Calculated properties

C3 Hf1 Ta2 in P-3m1 (-1.5% [1-100] uniaxial strain) was studied in DFT-PBEsol, where its D(E) averaged from about 0.2 eV below to about 0.2 eV above EF equals 0.277 states/eV per atom, its energy relative to the unstrained structure equals 4.037 meV atom⁻¹ and its uniaxial tensile stress (negative in compression) equals -7.595 GPa.

Within DFT (LDA), Hf1 O6 Sr2 Ti1 in P4mm is found to have an average volume per atom of 12.5 Å3/atom.

Within DFT-HSE06, ottemannite Sn2S3 in Pnma (+0.75% shear strain between [010] and [001]) is found to have a calculated bandgap energy of 1.09 eV. In the lab, unstrained Sn2S3 (Pnma) shows a band gap of 1.14 eV (powder, optical measurement).

CdZn3S3Se in P3m1 was studied in PBE+D3(BJ), where its calculated bandgap energy equals 1.40 eV.

hexagonal CuSe was studied in DFT (LDA), where its average volume per atom equals 18.8 Å3/atom. When it is measured, the volume is 19.31 Å³/atom (diffraction).

cubic CsPbBr3 was studied in DFT-PBEsol, where its extraordinary minus ordinary refractive index equals 0.000.

Within PBE+D3(BJ), In1 S1 in C2/m ((001) biaxial strain, ε = -1%) is found to have an electron band mass of 0.29 m₀. When unstrained In1 S1 (orthorhombic, Pnnm) is measured, the electron mass is 0.4 m_e.

Pb3ZrTi2O9 in Pm (+0.8% biaxial strain in the (010) plane) was studied in PBE+U (remark: doubtful), where its directional harmonic mean hole mass ⟨1/mh*⟩⁻¹ equals 0.622 m₀.

Hf2 Se8 Ti1 Zr1 in I-4 was studied in DFT-PBE (remark: doubtful: it includes the strain energy of another functional's geometry), where its formation energy per atom equals -0.98 eV atom⁻¹.

Co1 Mn1 Ni1 in I4mm was studied in DFT-PBEsol, where its formation energy per atom equals 0.07 eV atom⁻¹.

Within optB86b-vdW, NbN in P63mc is found to have a calculated bandgap energy of 0.00 eV. Experiment gives NbN (δ, cubic, Fm-3m) a band gap of 0 eV (a metal, no gap).

1T-HfSe2 in P-3m1 ((0001) biaxial strain, ε = +0.5%) was studied in PET-OMat-S+D3(BJ) (machine-learned potential), where its average volume per atom equals 24.5 Å3/atom.

Ba2 La1 O6 Ta1 in R-3 ((0001) biaxial strain, ε = +2%) was studied in SevenNet-l3i5 (machine-learned potential), where its average volume per atom equals 17.0 Å3/atom.

Ba1 In4 Sb4 Sr1 in P-3m1 was studied in PET-OMat-S (machine-learned potential) (remark: without LO-TO splitting), where its highest Γ-point phonon frequency equals 172 cm-1.

A sheet of PtSe2 was studied in GFN1-xTB (tight binding), where its lowest ω_opt(Γ) (< 0 if imaginary) equals 145.4 cm-1.

Within DFT-PBE, C2 Si1 Ti1 in P3m1 (remark: doubtful: it includes the strain energy of another functional's geometry) is found to have a formation energy per atom of -0.16 eV atom⁻¹.

Within GW (G0W0 from PBE), F6 K2 Si1 in Fm-3m ((111) biaxial strain, ε = +1%) is found to have a calculated bandgap energy of 12.34 eV. Measurements on unstrained F6 K2 Si1 (Fm-3m) find an optical gap of 9.6 eV (powder, 7.3 K, exciton peak in synchrotron VUV luminescence excitation spectrum).

Within DFT-PBE, In4P3As in P-4m2 is found to have a lowest ω_opt(Γ) (< 0 if imaginary) of 51.61 cm-1.

Within DFT-PBE, La2 Lu1 O9 Y3 in Cm ((100) biaxial strain, ε = -1%) is found to have an electron band mass of 1.15 m₀.

Within DFT (LDA), Hf1 O8 Si1 Ti1 Zr1 in P2 ((100) biaxial strain, ε = +2%) is found to have an electron band mass of 0.97 m₀.

Al1 B1 N2 in Amm2 was studied in DFT-r2SCAN (remark: doubtful), where its directional harmonic mean hole mass ⟨1/mh*⟩⁻¹ equals 1.143 m₀.

Within DFT-PBEsol, Al3 Co1 Cu3 in Imm2 ((100) biaxial strain, ε = +2.25%) is found to have a maximum first-shell bond length around cobalt of 2.721 Å.

A sheet of BiSbTe3 (+0.5% biaxial strain in its plane) was studied in PBEsol+D3(BJ), where its calculated Eg (direct) equals 0.998 eV.

Within DFT-PBEsol, Ni1 Si2 in P4/mmm (remark: without LO-TO splitting) is found to have a highest Γ-point phonon frequency of 476 cm-1.